DFT-r2SCAN gives WV4Al in #216 a ρ of 8.201 g/cm³, an average nearest-neighbour interatomic distance of 2.583 angstrom, an a-axis lattice constant of 6.951 angstrom and a mean nearest-neighbour (NN) distance of vanadium for a coordination number of 6 of 2.457 angstrom.
DFT-r2SCAN predicts that HfVFeNi in #99 has a ρ of 10.58 g/cm³, an average nearest-neighbour interatomic distance of 2.516 angstrom, an a-axis lattice constant of 2.887 angstrom, a c of 6.480 angstrom and a mean nearest-neighbour (NN) distance of iron for a coordination number of 13 of 2.688 angstrom.
DFT-HSE06 predicts that AlGaTe3 in Imm2 (1 + 1 superlattice) has a ρ of 4.427 g/cm³, an average nearest-neighbour interatomic distance of 2.603 angstrom, an a-axis lattice constant of 7.721 angstrom, a lattice constant b of 7.772 angstrom, a c of 11.99 angstrom and a mean nearest-neighbour (NN) distance of aluminum for a coordination number of 4 of 2.638 angstrom.
DFT-r2SCAN predicts that PdSn4 in #68 has a ρ of 7.979 g/cm³, an average nearest-neighbour interatomic distance of 2.805 angstrom, an a-axis lattice constant of 6.466 angstrom, a lattice constant b of 11.61 angstrom, a c of 6.447 angstrom and a mean nearest-neighbour (NN) distance of palladium for a coordination number of 8 of 2.807 angstrom. In experiments on it, a = 6.441 Å (298 K, Bond X-ray diffractometry, on the paper's own axes).
DFT-r2SCAN gives TiNbAl2 in #123 ((3,3) superlattice) a ρ of 4.937 g/cm³, an average nearest-neighbour interatomic distance of 2.817 angstrom, an a-axis lattice constant of 2.817 angstrom, a c of 24.77 angstrom, a mean nearest-neighbour (NN) distance of titanium for a coordination number of 12 of 2.835 angstrom and a mean nearest-neighbour (NN) distance of niobium for a coordination number of 12 of 2.868 angstrom.
DFT-r2SCAN predicts that Y2SnGe in #38 ((3,3) superlattice) has a ρ of 6.099 g/cm³, an average nearest-neighbour interatomic distance of 2.906 angstrom, an a-axis lattice constant of 12.40 angstrom, a lattice constant b of 4.380 angstrom, a c of 11.11 angstrom and a mean nearest-neighbour (NN) distance of germanium for a coordination number of 9 of 3.024 angstrom.
DFT-HSE06 predicts that Cs2Al2BiAsH2 in #156 ((1,1) superlattice) has a ρ of 4.564 g/cm³, an average nearest-neighbour interatomic distance of 2.194 angstrom, an a-axis lattice constant of 4.354 angstrom, a c of 13.42 angstrom, a mean nearest-neighbour (NN) distance of bismuth for a coordination number of 3 of 2.705 angstrom and a mean nearest-neighbour (NN) distance of arsenic for a coordination number of 3 of 2.600 angstrom.
DFT-PBEsol predicts that Fe2CoPdNi4 in #123 ((1,1) superlattice) has a ρ of 9.488 g/cm³, an average nearest-neighbour interatomic distance of 2.475 angstrom, an a-axis lattice constant of 5.023 angstrom, a c of 3.551 angstrom, a mean nearest-neighbour (NN) distance of palladium for a coordination number of 12 of 2.533 angstrom and a mean nearest-neighbour (NN) distance of cobalt for a coordination number of 12 of 2.490 angstrom.
DFT-r2SCAN predicts that TaVIr2 in P4/mmm (1 + 1 superlattice) has a ρ of 17.32 g/cm³, an average nearest-neighbour interatomic distance of 2.668 angstrom, an a-axis lattice constant of 2.828 angstrom, a c of 7.390 angstrom, a mean nearest-neighbour (NN) distance of vanadium for a coordination number of 12 of 2.686 angstrom and a mean nearest-neighbour (NN) distance of tantalum for a coordination number of 12 of 2.832 angstrom.
DFT-HSE06 predicts that Ca2ZrSiO6 in #123 ((1,1) superlattice) has a ρ of 4.211 g/cm³, an average nearest-neighbour interatomic distance of 1.998 angstrom, an a-axis lattice constant of 3.940 angstrom, a c of 7.504 angstrom, a mean nearest-neighbour (NN) distance of silicon for a coordination number of 6 of 1.867 angstrom and a mean nearest-neighbour (NN) distance of zirconium for a coordination number of 6 of 2.010 angstrom.
DFT-r2SCAN predicts that Co2Al2Ga in #164 has a ρ of 6.012 g/cm³, an average nearest-neighbour interatomic distance of 2.408 angstrom, an a-axis lattice constant of 3.985 angstrom, a c of 4.851 angstrom and a mean nearest-neighbour (NN) distance of gallium for a coordination number of 6 of 2.402 angstrom.
DFT-r2SCAN gives Y6PdPtZn4 in Pmmm (1 + 1 superlattice) a ρ of 6.863 g/cm³, an average nearest-neighbour interatomic distance of 3.035 angstrom, an a-axis lattice constant of 3.549 angstrom, a lattice constant b of 7.101 angstrom, a c of 10.53 angstrom and a mean nearest-neighbour (NN) distance of palladium for a coordination number of 8 of 3.038 angstrom.
DFT-r2SCAN gives Sc4FeCo in #97 a ρ of 4.420 g/cm³, an average nearest-neighbour interatomic distance of 2.698 angstrom, an a-axis lattice constant of 6.243 angstrom, a c of 5.678 angstrom and a mean nearest-neighbour (NN) distance of iron for a coordination number of 10 of 2.727 angstrom.
DFT-r2SCAN gives CuAl5 in #123 a ρ of 3.667 g/cm³, an average nearest-neighbour interatomic distance of 2.694 angstrom, an a-axis lattice constant of 2.818 angstrom, a c of 11.31 angstrom and a mean nearest-neighbour (NN) distance of copper for a coordination number of 12 of 2.665 angstrom.
DFT-PBEsol gives ZrSnSe2S2 in C2 (1 + 1 superlattice) a ρ of 4.088 g/cm³, an average nearest-neighbour interatomic distance of 2.453 angstrom, an a-axis lattice constant of 8.098 angstrom, a lattice constant b of 10.66 angstrom, a c of 5.728 angstrom and an angle between the a and c axes of the conventional cell of 134.8 deg.
DFT-PBEsol predicts that LiSePS in #6 has a ρ of 3.348 g/cm³, an average nearest-neighbour interatomic distance of 2.286 angstrom, an a-axis lattice constant of 3.748 angstrom, a lattice constant b of 3.593 angstrom, a c of 5.498 angstrom and an angle between the a and c axes of the conventional cell of 93.94 deg.
DFT-r2SCAN gives V3Cr3Sn2 in #148 ((2,2) superlattice) a ρ of 8.013 g/cm³, an average nearest-neighbour interatomic distance of 2.460 angstrom, an a-axis lattice constant of 6.848 angstrom, a c of 16.72 angstrom, a mean nearest-neighbour (NN) distance of vanadium for a coordination number of 14 of 2.816 angstrom and a mean nearest-neighbour (NN) distance of chromium for a coordination number of 14 of 2.806 angstrom.
DFT-r2SCAN gives CoPdSi2 in #31 ((2,2) superlattice) a ρ of 7.033 g/cm³, an average nearest-neighbour interatomic distance of 2.331 angstrom, an a-axis lattice constant of 3.222 angstrom, a lattice constant b of 10.83 angstrom, a c of 5.993 angstrom and a mean nearest-neighbour (NN) distance of palladium for a coordination number of 10 of 2.637 angstrom.
DFT-HSE06 predicts that Ba2Sr2SbBiO in Cm (2 + 2 superlattice) has a ρ of 5.505 g/cm³, an average nearest-neighbour interatomic distance of 2.943 angstrom, an a-axis lattice constant of 18.30 angstrom, a lattice constant b of 7.230 angstrom, a c of 7.262 angstrom and an angle between the a and c axes of the conventional cell of 90.02 deg.
DFT-r2SCAN gives NbRuO4 in #65 ((1,1) superlattice) a ρ of 6.375 g/cm³, an average nearest-neighbour interatomic distance of 2.000 angstrom, an a-axis lattice constant of 6.508 angstrom, a lattice constant b of 6.606 angstrom, a c of 3.126 angstrom and a mean nearest-neighbour (NN) distance of ruthenium for a coordination number of 6 of 2.019 angstrom.
DFT-r2SCAN predicts that Mg2ZrTiO6 in #146 ((2,2) superlattice) has a ρ of 4.354 g/cm³, an average nearest-neighbour interatomic distance of 1.968 angstrom, an a-axis lattice constant of 5.175 angstrom, a c of 28.00 angstrom, a mean nearest-neighbour (NN) distance of titanium for a coordination number of 3 of 1.886 angstrom and a mean nearest-neighbour (NN) distance of zirconium for a coordination number of 3 of 2.012 angstrom.
DFT-r2SCAN predicts that TaNbRu2Co2Pt2 in #47 ((1,1) superlattice) has a ρ of 14.63 g/cm³, an average nearest-neighbour interatomic distance of 2.657 angstrom, an a-axis lattice constant of 3.745 angstrom, a lattice constant b of 3.771 angstrom, a c of 7.908 angstrom and a mean nearest-neighbour (NN) distance of niobium for a coordination number of 12 of 2.705 angstrom.
DFT-r2SCAN gives CdHgS2 in #123 ((3,3) superlattice) a ρ of 7.529 g/cm³, an average nearest-neighbour interatomic distance of 2.726 angstrom, an a-axis lattice constant of 3.857 angstrom, a c of 16.77 angstrom, a mean nearest-neighbour (NN) distance of cadmium for a coordination number of 6 of 2.732 angstrom and a mean nearest-neighbour (NN) distance of mercury for a coordination number of 6 of 2.769 angstrom.
DFT-r2SCAN gives CdHgSn2Se2 in #49 ((1,1) superlattice) a ρ of 7.270 g/cm³, an average nearest-neighbour interatomic distance of 2.847 angstrom, an a-axis lattice constant of 6.030 angstrom, a lattice constant b of 9.017 angstrom, a c of 5.952 angstrom and a mean nearest-neighbour (NN) distance of mercury for a coordination number of 8 of 3.227 angstrom.
DFT-PBEsol gives NaInSe2 in #166 a ρ of 5.153 g/cm³, an average nearest-neighbour interatomic distance of 2.824 angstrom, an a-axis lattice constant of 3.973 angstrom, a c of 20.92 angstrom and a mean nearest-neighbour (NN) distance of indium for a coordination number of 6 of 2.763 angstrom. When it is measured, a = 3.972, c = 20.89 Å (powder, X-ray diffraction).
DFT-r2SCAN predicts that YbNiPtAs2 in P4/mmm (2 + 2 superlattice) has a ρ of 10.95 g/cm³, an average nearest-neighbour interatomic distance of 2.578 angstrom, an a-axis lattice constant of 4.164 angstrom, a c of 20.17 angstrom, a mean nearest-neighbour (NN) distance of nickel for a coordination number of 4 of 2.354 angstrom and a mean nearest-neighbour (NN) distance of platinum for a coordination number of 4 of 2.520 angstrom.
DFT-r2SCAN gives TaNbN2 in #51 ((3,3) superlattice) a ρ of 11.79 g/cm³, an average nearest-neighbour interatomic distance of 2.199 angstrom, an a-axis lattice constant of 5.607 angstrom, a lattice constant b of 8.878 angstrom, a c of 5.125 angstrom and a mean nearest-neighbour (NN) distance of niobium for a coordination number of 6 of 2.217 angstrom.
DFT-r2SCAN predicts that YLu in #164 ((4,4) superlattice) has a ρ of 7.023 g/cm³, an average nearest-neighbour interatomic distance of 3.456 angstrom, an a-axis lattice constant of 3.590 angstrom, a c of 22.36 angstrom, a mean nearest-neighbour (NN) distance of lutetium for a coordination number of 12 of 3.504 angstrom and a mean nearest-neighbour (NN) distance of yttrium for a coordination number of 12 of 3.566 angstrom.
DFT-PBEsol predicts that In3GaTeSeS2 in Pm (3 + 3 superlattice) has a ρ of 5.657 g/cm³, an average nearest-neighbour interatomic distance of 2.530 angstrom, an a-axis lattice constant of 4.623 angstrom, a lattice constant b of 4.055 angstrom, a c of 32.18 angstrom and an angle between the a and c axes of the conventional cell of 90.09 deg.
DFT-r2SCAN gives MoWV8 in #83 ((1,1) superlattice) a ρ of 8.275 g/cm³, an average nearest-neighbour interatomic distance of 2.600 angstrom, an a-axis lattice constant of 6.756 angstrom, a c of 3.021 angstrom, a mean nearest-neighbour (NN) distance of tungsten for a coordination number of 8 of 2.618 angstrom and a mean nearest-neighbour (NN) distance of molybdenum for a coordination number of 8 of 2.609 angstrom.
DFT-HSE06 predicts that Ba4CuAuAs2 in #129 ((2,2) superlattice) has a ρ of 6.309 g/cm³, an average nearest-neighbour interatomic distance of 3.445 angstrom, an a-axis lattice constant of 5.630 angstrom, a c of 15.94 angstrom, a mean nearest-neighbour (NN) distance of gold for a coordination number of 8 of 3.452 angstrom and a mean nearest-neighbour (NN) distance of copper for a coordination number of 8 of 3.445 angstrom.
DFT-PBEsol predicts that VMoC2 in #156 ((4,4) superlattice) has a ρ of 7.330 g/cm³, an average nearest-neighbour interatomic distance of 2.130 angstrom, an a-axis lattice constant of 2.870 angstrom, a c of 21.72 angstrom, a mean nearest-neighbour (NN) distance of molybdenum for a coordination number of 6 of 2.180 angstrom and a mean nearest-neighbour (NN) distance of vanadium for a coordination number of 6 of 2.105 angstrom.